Computed values

compound, symmetry, case, experiment, method, remark, total magnetic moment per atom [μ_B/atom]
FeRhPtAl, Pmmm, -, -, RPBE, -, 0.95
rhombohedral Cr2AlNbSe6, "R3, #146", "+1.5% biaxial strain in (0001), no Poisson relaxation", -, DFT-PBE, -, 0.41
ZrMnAu, C2/m, -, -, DFT-PBEsol, -, 0.96
tetragonal MnCoPd3Ni3, "P-4m2, #115", -, -, DFT-PBEsol, -, 1.12
ilmenite-type MnNiO3, -, -0.8% (0001) biaxial strain, "unstrained MnNiO3 (R-3): saturation moment per atom = 0.088 μB (298 K, room temperature, not ground state)", DFT-PBEsol, -, 0.20
tetragonal PdMnSb, "I-4m2, #119", -, "PdMnSb (C1b, F-43m): saturation moment per atom = 1.32 μB", SCAN, not the ground state, 0.00
trigonal Ru3Co6Ag5, "P3m1, #156", -, -, DFT-PBE, -, 0.62
tetragonal CrN, "I4/mmm, #139", "under uniaxial strain of +2% in the [001] direction, other dimensions fixed", -, r2SCAN+rVV10, -, 0.00
MnCoP, Pnma, -, net moment = 1.01 μB/atom (from the magnetisation), DFT-PBEsol, -, 0.96
CrTiHfN3, P3m1, -2.4% uniaxial strain along [0001], -, DFT-PBEsol, -, 0.00
Ni, -, -, "saturation moment per atom = 0.61 μB (fcc, 298 K)", DFT-PBE, -, 0.67
tetragonal La2ScTiO6, "P4/mmm, #123", -, -, DFT-PBEsol, doubtful, 0.01
K2NiF4, I4/mmm, -1.2% biaxial strain in the (001) plane, -, vdW-DF-cx, -, 0.29
orthorhombic MgFeAu, "Amm2, #38", P = 5 GPa, -, DFT-PBE, -, 0.83
NiAs-type MnSb, -, +2% (0001) biaxial strain, "unstrained MnSb (NiAs type, P63/mmc): saturation moment per atom = 1.75 μB (extrapolated to 0 K)", DFT-r2SCAN, -, 1.78
HfTaFe4, P63mc, +1.5% biaxial strain in the (0001) plane, -, DFT-PBE, -, 0.99
Sr2GeMnO6, P-3m1, -, -, DFT-PBEsol, not the ground state, 0.30
tetragonal Ce2SbO2, "I4/mmm, #139", -, -, DFT-PBEsol, -, 0.20
trigonal Co3Cu2, "P-3m1, #164", -, -, DFT-PBEsol, -, 0.92
cubic K2ReI6, "Fm-3m, #225", -, -, PBE0@PBE, -, 0.33
NiPd, R-3m, -, -, WC, -, 0.49
orthorhombic Fe3Co2Pt, "Imma, #74", +1% (001) biaxial strain, -, DFT-PBE, -, 2.03
trigonal TaMo3S5Se3, "P3m1, #156", +2% (0001) biaxial strain, -, r2SCAN+D3(BJ), doubtful, 0.06
Fe2BiCl, -, free-standing 2D crystal, -, DFT-PBEsol, -, 1.27